Ta2EuK2O7 [I4/mmm] | r2SCAN | volume 14.3 Å³/atom
InLiSbS4 [Imma] | r2SCAN | volume 22.4 Å³/atom
spinel Ga2CdO4 [Fd-3m] | r2SCAN | volume 11.4 Å³/atom
PuNa2Cl5 [Cmcm] | r2SCAN+rVV10 | volume 30.3 Å³/atom
NpAgLiO5 [C2/c] | r2SCAN | volume 13.8 Å³/atom
Ba6AsS2Br3 [C2/m] | r2SCAN+rVV10 | volume 34.9 Å³/atom
CsKGa2Cl8 [R-3] | r2SCAN+rVV10 | volume 30.0 Å³/atom
Mn8Zr3Sc [Cm] | r2SCAN | volume 16.7 Å³/atom
Rh2RuZrB [P4/mmm] | r2SCAN | volume 13.8 Å³/atom
Cu5Au7Sn [Imm2] | r2SCAN | volume 16.1 Å³/atom
AgMn(IO3)3 [P-1] | r2SCAN+rVV10 | volume 14.9 Å³/atom; vs experiment: volume = 15.34 Å³/atom (293 K, diffraction)
In9Au4Mg11 [Cmmm] | r2SCAN | volume 21.3 Å³/atom
InZn2CsCl8 [R-3] | r2SCAN+rVV10 | volume 26.0 Å³/atom
Cu3NiSc4 [P4/mmm] | r2SCAN | volume 16.6 Å³/atom
RhNi8La3 [R-3m] | r2SCAN | volume 15.4 Å³/atom
AgBiPtTe3 [Pnma] | r2SCAN+rVV10 | volume 27.2 Å³/atom
PuOTe [P4/nmm] | r2SCAN | volume 20.4 Å³/atom
Hf2MgCs2Te6 [C2/m] | r2SCAN+rVV10 | volume 37.3 Å³/atom
InNi2Ba [Cmcm] | r2SCAN | volume 23.9 Å³/atom
Al4Cr3 [I4/mmm] | r2SCAN | volume 13.8 Å³/atom
Cu2Ba2P2Te2O13 [C2/c] | r2SCAN+U | volume 14.0 Å³/atom; vs experiment: volume = 13.79 Å³/atom (293 K, diffraction)
NbMnLaCaO6 [Pc] | r2SCAN+U | volume 13.8 Å³/atom
PdK2F4 [C2/m] | r2SCAN | volume 17.1 Å³/atom
RhNa2KF6 [P2_1/c] | r2SCAN | volume 14.4 Å³/atom